First-principles data

revPBE run on bcc Sr finished: mean atomic volume = 57.2 Å³/atom; vs experimental value: Sr (Fm-3m): volume = 56.32 Å³/atom (diffraction)
GFN1-xTB (tight binding) run on SnGe7Si4 (space group Cm, No. 8) (remark: doubtful: the gap is so narrow that the bands may be crossed or inverted) finished: calculated lowest direct band-gap energy E_dir = 0.227 eV
revPBE run on Ga5PAs3Sb (space group Cm, No. 8) finished: harmonic mean of the directional hole effective masses = 0.091 m_0
PBE run on LiFeHfO4 (space group I-4m2, No. 119) (remark: doubtful) finished: harmonic mean of the directional hole effective masses = 6.022 m_0
PBE run on GaAlS3 (space group Cc, No. 9), -1.5% (001) biaxial strain finished: m_e* = 0.38 m_0
PBEsol run on GaS, sheet, on the lattice of GaSe (remark: without LO-TO splitting) finished: maximum zone-center phonon frequency (no LO-TO splitting) = 329 cm-1
rev-vdW-DF2 run on γ-GeTe (space group Pnma) finished: calculated band gap = 0.38 eV; vs experimental value: GeTe (R3m): optical gap = 0.5 eV
PBE run on TeO3 (space group R-3c, No. 167), P = 10 GPa finished: cell parameter a = 4.835 Å, c = 13.14 Å, density = 6.575 g/cm^3, mean nearest-neighbor separation = 1.929 Å, minimum first-shell distance around Te = 1.929 Å, maximum distance from Te to its first-shell neighbors = 1.929 Å; vs experimental value: TeO3 (R-3c) at ambient pressure: a = 4.9, c = 13.02 Å (powder X-ray diffraction), density = 5.08 g/cm³ (288 to 298 K)